crystal; space group; system; method; remark; theoretical minimum direct band gap [eV]; experimental value
tetragonal Ruddlesden-Popper Sr3Hf2O7; -; +2% axial strain along [110] at fixed cross-section; PBEsol; -; 3.710; -
HfSnO4; Cmmm; -2.4% uniaxial strain along [001]; HSE06@PBE; -; 4.285; -
Mo4S3Te5; Cm; -3.6% uniaxial strain along [010]; optB88-vdW; -; 0.810; -
LiLaTiO4; P4/nmm, #129; -; HSE06; -; 4.026; -
SbOBr3; C2/m, #12; -; r2SCAN+D3(BJ); -; 0.308; -
CuAu-ordered AlGaAs2; P-4m2; -; HSE06@PBE; -; 1.572; -
HfPtS4; P2/m, #10; ε_biax = +1.5% in the (100) plane; MS2; -; 1.301; -
boron nitride; Fmm2, #42; -; optB88-vdW; -; 4.454; BN (hexagonal (h-BN), P63/mmc): smallest direct gap 6.4 eV (film, 300 K, photocurrent spectroscopy)
bismuth phosphide; R3m, #160; -; PBEsol; doubtful: the gap is so narrow that the bands may be crossed or inverted; 0.235; -
GaAlAsSb; R3m, #160; at a pressure of 1 GPa; PBE0@PBE; -; 1.543; -
LaLuTaNbO8; P2; +1% biaxial strain in the (010) plane; PBE0@PBE; -; 6.456; -
In2PAs; P-4m2, #115; at a pressure of 0.5 GPa; HSE06; -; 1.009; -